Computed values

| crystal | symmetry | method | remark | ω_max(Γ) [cm-1] | experiment |
|---|---|---|---|---|---|
| Sr3Ga3TaSi2O14 (STGS) | P321, trigonal | hybrid DFT (HSE06) | without LO-TO splitting | 1006 | - |
| Ca2GaTaO6 | P21/c | hybrid DFT (HSE06) | without LO-TO splitting | 838 | - |
| tetragonal BaO2 | I4/mmm | DFT (r2SCAN) | without LO-TO splitting | 908 | highest zone-centre phonon 843 cm⁻¹ (powder, Raman) |
| GaMoO3 | C2/c, monoclinic | r²SCAN+U | without LO-TO splitting | 797 | - |
| Ba2SrO(O2)2 | I4/mmm, tetragonal | DFT (r2SCAN) | without LO-TO splitting | 945 | - |
| Ca3WO6 (tricalcium tungstate) | R3, rhombohedral | hybrid DFT (HSE06) | without LO-TO splitting | 822 | Ca3WO6 (P21/c): highest zone-centre phonon 810 cm⁻¹ (polycrystal, Raman) |
| LiInHfZrS6 | C2/c, monoclinic | r²SCAN+rVV10 | without LO-TO splitting | 410 | - |
| Sc2ZrO5 | C2/c, monoclinic | DFT (r2SCAN) | without LO-TO splitting | 735 | - |
| BiTcO5 | P-1, triclinic | r²SCAN+rVV10 | without LO-TO splitting | 964 | - |
| GaAlO3 | Pna2_1, orthorhombic | DFT (r2SCAN) | without LO-TO splitting | 858 | - |
| ordered Hf0.75Zr0.25O2 | P-1, triclinic | DFT (r2SCAN) | without LO-TO splitting | 766 | - |
| CaTa2O6 (calcium metatantalate) | Pnma, orthorhombic | DFT (r2SCAN) | without LO-TO splitting | 906 | - |